DFT results

ZrHfInC (P-6m2) by PBEsol => ΔE_f -0.79 eV per atom
YInB2N4 (R3m) by PET-OMAD-S+D3(BJ) (machine-learned potential) => ΔE_f 0.16 eV per atom
Li2CdPb (Fm-3m) by PBE (remark: doubtful: it includes the strain energy of another functional's geometry) => ΔE_f -0.27 eV per atom
TiSiO4 (P21) by MACE-MPA-0 (machine-learned potential) => ΔE_f -3.05 eV per atom
NaTaOH3 (P-1) by PBE => ΔE_f -0.65 eV per atom
Hg2Cd3S2Se3 (R3m) by AM05 => ΔE_f -0.45 eV per atom
TiSnTe4 (P3m1) by r²SCAN+rVV10 => ΔE_f -0.45 eV per atom
WRe3S2Se6 (P3m1) by rVV10 => ΔE_f -0.22 eV per atom
K4ZrCO6 (Imm2) by r2SCAN => ΔE_f -2.17 eV per atom
AuSbF2Br2 (P4mm) by PBE+D3(BJ) => ΔE_f -1.12 eV per atom
Cr2SeO6 (P42/mnm) by PBE+U => ΔE_f -1.74 eV per atom
HfZr2NbO8 (Pmm2) by SCAN (remark: doubtful: it includes the strain energy of another functional's geometry) => ΔE_f -3.49 eV per atom
VGeSi (F222) by PBEsol => ΔE_f -0.37 eV per atom
HfNb2CN2 (P3m1) by PBEsol => ΔE_f -1.23 eV per atom
Sn3SiGe4 (P3m1) by PBE => ΔE_f 0.11 eV per atom
Li2NbBiO6 (R3) by PBEsol => ΔE_f -1.92 eV per atom
CdMgSe2 (P3m1) by PBEsol => ΔE_f -0.89 eV per atom
zirconium(IV) silicate (P2) by r2SCAN (remark: doubtful: it includes the strain energy of another functional's geometry) => ΔE_f -3.25 eV per atom [measured: ZrSiO4 (zircon, I41/amd): formation enthalpy -2033.4 kJ/mol]
sodium metaniobate (Pm) by PBEsol => ΔE_f -2.55 eV per atom [measured: NaNbO3 (orthorhombic perovskite, Pbcm): formation enthalpy -1299 kJ/mol (powder, 298 K, oxide melt solution calorimetry with thermochemical cycle)]
PbTi2SnO6 (P4/mmm) by PBEsol => ΔE_f -2.36 eV per atom
In3GaSe2S2 (P3m1) by PBE+D3(BJ) => ΔE_f -0.55 eV per atom
Ge2Au2Te5 (P-3m1), P-3m1 order with 0% unlike pairs by r2SCAN (remark: doubtful: it includes the strain energy of another functional's geometry) => ΔE_f 0.01 eV per atom
B2NP (P3m1) by rev-vdW-DF2 => ΔE_f 0.04 eV per atom
Ba3Mn2O5F2 (I4/mmm) by PBE+U => ΔE_f -2.94 eV per atom
ScAl4BN6 (P3m1) by SevenNet-0 (machine-learned potential) => ΔE_f -1.24 eV per atom
MgSnS3 (P1) by LDA (remark: doubtful: it includes the strain energy of another functional's geometry) => ΔE_f -0.81 eV per atom
Mg2TiSiO6 (R3) by r2SCAN (remark: doubtful: it includes the strain energy of another functional's geometry) => ΔE_f -3.11 eV per atom
Cu2NiZr2F14 (C2/m) by PBE+U => ΔE_f -3.10 eV per atom
Ti12In2TlSn (P-6m2) by PBE (remark: doubtful: it includes the strain energy of another functional's geometry) => ΔE_f -0.12 eV per atom
InAgO (P-42m) by MACE-MPA-0 (machine-learned potential) (remark: doubtful: it relaxed to a cell whose proportions differ from the given one's by over 8%) => ΔE_f -0.36 eV per atom
SnSi2Se6 (C2) by PW91 (remark: doubtful: it includes the strain energy of another functional's geometry) => ΔE_f -0.30 eV per atom
lutetium monosulfide (F-43m) by PBEsol => ΔE_f -1.49 eV per atom [measured: LuS (Fm-3m): formation enthalpy -416.6 kJ/mol (powder, 298 K, Knudsen effusion mass spectrometry with Gibbs-Duhem integration)]